At the AM05 level, a (001) slab of orthorhombic CoPd2 in Immm, no. 71 (12.1 Å thick) (remark: doubtful: it includes the strain energy of another functional's geometry) shows a surface formation energy of 2.12 J m⁻².

At the HISS+SOC level, a (010) slab of orthorhombic magnesium ditelluride (MgTe2) in Pnnm, no. 58 (17.6 Å thick) shows an electron affinity of 3.74 eV.

At the MACE-MPA-0 (machine-learned potential) level, tetragonal BaSrTiS4 in I4mm, no. 107 shows a V/N of 25.0 Å³/atom.

At the vdW-DF2 level, Bi5SbS2Te7 in Cm (remark: doubtful) shows a CBM effective mass of 0.15 m_0.

According to TASK, monoclinic MnRu4Ir in Pm, no. 6 has a net spin moment of 0.35 Bohr magnetons per atom.

According to r²SCAN, a Cl-for-F substitution (site 1 of 5) in monoclinic NaHf2VF11 in C2/m, no. 12 (substitution level 1/22) has a calculated width of the largest electronic gap close to EF of 3.646 eV and a calculated HOMO-LUMO gap of 1.988 eV.

According to GGA-PBEsol, the (001) surface of IrPt in I41/amd (11.6 Å film) has a N(E) within ~0.2 eV of EF of 1.345 states/eV per atom.

According to r²SCAN-L, Sc4SbTeSe2 in P2/m has a V/N of 22.8 Å³/atom.

At the MS2 level, monoclinic Ba2Mg2Au2Si3Ge in C2, no. 5 shows a N(E) within ~0.4 eV of EF of 0.288 states/eV per atom.

According to vdW-DF-cx, a neutral Ta vacancy (site 2 of 3) in rhombohedral Ta3TiVC5 in R3m, no. 160 (40 atoms per supercell, pure elements as reference) (remark: doubtful: it includes the strain energy of another functional's geometry) has a formation enthalpy of 6.15 eV.

At the HSE level, Sn substituting for Ga in CdGaSbTe in R3m (1 in 7) shows a calculated width of the largest electronic gap close to EF of 0.328 eV and a calculated HOMO-LUMO gap of 0.000 eV.

According to HSE, a (001) film of Ti3SiC (about 12 Å thick (on the ordered crystal's own axes)) has a calculated energy band gap of 0.00 eV.

At the r²SCAN level, a (001) slab of monoclinic NaLiZnSe2 in C2/m, no. 12 (7.9 Å thick) shows an electron affinity of 2.29 eV.

At the WC level, SiGeC2 in Pmn21 shows a hole eff. mass (directional harmonic avg.) of 0.595 m_0.

According to GGA-PBEsol, a (110) slab of tetragonal vanadium(III) nitride (VN) in I4_1md, no. 109 (4.7 Å thick) has a surface formation energy of 3.48 J m⁻².

At the HSE level, a (10-10) slab of rhombohedral Mg4Rh2PtAu in R-3m, no. 166 (3.8 Å thick) shows a calculated energy band gap of 0.00 eV.

At the SevenNet-0 (machine-learned potential) level, hexagonal Mn4NiAuN2 in P-6m2, no. 187 shows an enthalpy of formation of -0.13 eV/atom.

According to LDA, triclinic TaNb2MoAs4 in P1, no. 1 has a N(E) within ~0.4 eV of EF of 0.401 states/eV per atom.

According to HSE12, NiAs-type aluminum monophosphide has a N(E) within ~0.2 eV of EF of 0.068 states/eV per atom.

At the HSE06+D3 level, a 2D sheet of monoclinic Bi2Sb2S3Te3 in P2/m, no. 10 (1-layer) shows an IP of 5.32 eV.

At the r²SCAN level, monoclinic H2Cu3O2F4 in P2_1/c, no. 14 (remark: not the ground state) shows a lattice parameter along the a axis of 5.502 Å, a b-axis length of 4.802 Å and a lattice parameter c of 9.825 Å.

At the MS-PBEl level, a S-for-O substitution (site 1 of 3) in monoclinic FeSeO3F in P2_1/c, no. 14 (substitution level 1/24) (remark: not the ground state; doubtful: it includes the strain energy of another functional's geometry) shows an energy of substitution of 2.50 eV.

At the r²SCAN level, an Al-for-In substitution (12-fold site) in tetragonal HfCoIn5 in P4/mmm, no. 123 (substitution level 1/20) shows an energy of substitution of -0.13 eV.

According to GGA-PBEsol, orthorhombic YBO2Se in Cmc2_1, no. 36 has a K0 of 56 GPa.

According to HSE, the (11-20) surface of CsInBiH in P3m1 (7.1 Å film) has a surface formation energy of 0.29 J m⁻².

According to r²SCAN, an As-for-Ge substitution in hexagonal Mg3PdAl3Ge2 in P-62m, no. 189 (16.7% As substitution) has a lattice parameter along the a axis of 6.735 Å, a lattice parameter c of 4.013 Å, an avg. dopant–NN distance (9 neighbors) of 2.810 Å and a ΔV_atom/V_atom of -0.011 %.

At the LDA level, the (100) surface of ScCoC2 in P4/nmm (15.0 Å film) shows a N(E) within ~0.2 eV of EF of 0.261 states/eV per atom.

According to HSE, NbV7B8 in C2 has an enthalpy of formation of -0.95 eV/atom.

At the r²SCAN level, the (11-20) surface of Ru2RhCo3 in P3m1 (6.6 Å film) (remark: doubtful) shows a surface formation energy of 2.61 J m⁻².

In experiments on Nb2SnO6 (C2/c), the volume is 12.87 Å³/atom (diffraction). According to PBEsol0+SOC, monoclinic Nb2SnO6 in C2/c, no. 15 has a V/N of 12.6 Å³/atom.

At the HSE level, a slab cut parallel to the (0001) plane of calcium metal (Ca) (ca. 13 Å thick, outermost calcium exchanged for cadmium) shows a calculated energy band gap of 0.00 eV.

According to HSE12, a (11-20) slab of rhombohedral BaHfP2 in R-3m, no. 166 (3.9 Å thick) has a calculated energy band gap of 1.99 eV.